When rhombohedral perovskite BiAlO₃ (at 10 GPa) is calculated with DFT-HSE06, the calculated VBM–CBM gap is 3.9 eV.

We ran SevenNet-l3i5 (machine-learned potential) on rhombohedral Zr₃Ge₃N₈ (R3, No. 146) (remark: doubtful: it relaxed to a cell whose proportions differ from the given one's by over 8%) and found that its atomic volume is 13 A^3/atom.

When monoclinic Co₂NbOsO₇ (Cc, No. 9) is calculated with DFT-r2SCAN, the largest single-site spin moment (m_max) is 2.620 Bohr magnetons.

When trigonal GaAlNAs (P3m1, No. 156) ((0001) in-plane biaxial strain of -1%) is calculated with DFT-PBEsol (remark: without LO-TO splitting), the top zone-centre optical mode is 656 cm⁻¹.

When HfTaC2 (P4/mmm) (at 20 GPa) is calculated with DFT-PBE, the frequency of the lowest Γ-point optical mode (negative values denote imaginary frequencies) is 172.1 cm⁻¹.

When MoAs2 (C2/m) (+1.8% shear strain between [001] and [010]) is calculated with DFT-r2SCAN, the nearest-neighbor distance averaged over all atoms is 2.541 Å, the shortest As–neighbor distance in the first coordination shell is 2.439 Å and the maximum first-shell bond length around arsenic is 2.954 Å.

When HfZrO4 (P-4m2) (+1.6% uniaxial strain along [001]) is calculated with DFT-PBEsol (remark: without LO-TO splitting), the top zone-centre optical mode is 659 cm⁻¹.

When tetragonal ZrCo₄Al₈ (I4/mmm, No. 139) is calculated with DFT-PBE, the ΔH_f is -0.5 eV per atom.

We ran DFT-PBEsol on simple cubic Sb (starting from the Pm-3m structure) and found that its calculated VBM–CBM gap is 0.0 eV. Experimentally, Sb (amorphous) has a band gap of 0.1 eV.

We ran PET-MAD-S 1.6 (machine-learned potential) on Pb4C3Ge (Amm2) (-3% biaxial strain in the (010) plane) and found that its atomic volume is 21 A^3/atom.

We ran PET-OMat-S (machine-learned potential) on AgLi5AlSn (R3m) and found that its frequency of the lowest Γ-point optical mode (negative values denote imaginary frequencies) is 96.75 cm⁻¹.

When cubic Sr₂TiPbO₆ (Fm3̄m, No. 225) is calculated with revPBE, the atomic volume is 14 A^3/atom.

When Ga3Al5N3As5 (Cm) (+1.5% biaxial strain in the (100) plane, other dimensions held) is calculated with PET-OMat-S (machine-learned potential), the E_strain is 4.393 meV atom⁻¹ and the mean in-plane stress (negative in compression) is 2.401 GPa.

We ran GLLB-SC on Zn2STe (P3m1) and found that its calculated lowest direct band-gap energy E_dir is 0.821 eV.

We ran PET-OMat-S (machine-learned potential) on trigonal GeTaCSn (P3m1, No. 156) and found that its ΔH_f is 0.5 eV per atom.

When Sn3Ge2SiN8 (Pm) (+1.5% uniaxial strain along [100]) is calculated with DFT-PBE, the unit cell dimension a is 8.395 Å, the length of lattice vector b is 3.248 Å, the unit cell dimension c is 8.293 Å, the crystallographic density D_x is 5.321 g/cc, the nearest-neighbor distance averaged over all atoms is 1.898 Å and the shortest N–neighbor distance in the first coordination shell is 1.759 Å.

When orthorhombic Co₂ZrSnH₆ (Amm2, No. 38) is calculated with DFT-r2SCAN, the calculated VBM–CBM gap is 0.0 eV.

When TaSbI (P3m1) is calculated with PBE+D3(BJ), the crystallographic density D_x is 9.247 g/cc, the nearest-neighbor distance averaged over all atoms is 2.806 Å, the unit cell dimension a is 3.648 Å, the unit cell dimension c is 6.695 Å and the average Sb-site bond length (3 nearest neighbors) is 2.787 Å.

We ran SCAN on tetragonal ZrSe₂ (I4₁/amd, No. 141) (remark: doubtful: it includes the strain energy of another functional's geometry) and found that its ΔH_f is -1.4 eV per atom.

We ran MACE-MPA-0 (machine-learned potential) on Cu2O (Pn-3m) (remark: without LO-TO splitting) and found that its top zone-centre optical mode is 596 cm⁻¹. In experiments on it, the highest zone-centre phonon is 605 cm⁻¹ (cuprite, single crystal, infrared reflectance with Kramers-Kronig transformation).

When a sheet of GeSb2S4 is calculated with HSE03 (remark: doubtful), the CBM depth below vacuum is 4.8 eV.

When HfTiBN (R3m) (-1% biaxial strain in the (0001) plane) is calculated with PET-MAD-S 1.6 (machine-learned potential), the atomic volume is 11 A^3/atom.

We ran DFT-PBE on monoclinic TaMo₂Cu₂Al₆ (Cm, No. 8) and found that its electronic density of states near the Fermi level (within about 0.4 eV) is 0.471 states/eV per atom.

We ran SevenNet-l3i5 (machine-learned potential) on orthorhombic SrZrO₃ (Cmcm, No. 63) and found that its structural energy difference relative to the Pnma form is 8.07 meV atom⁻¹.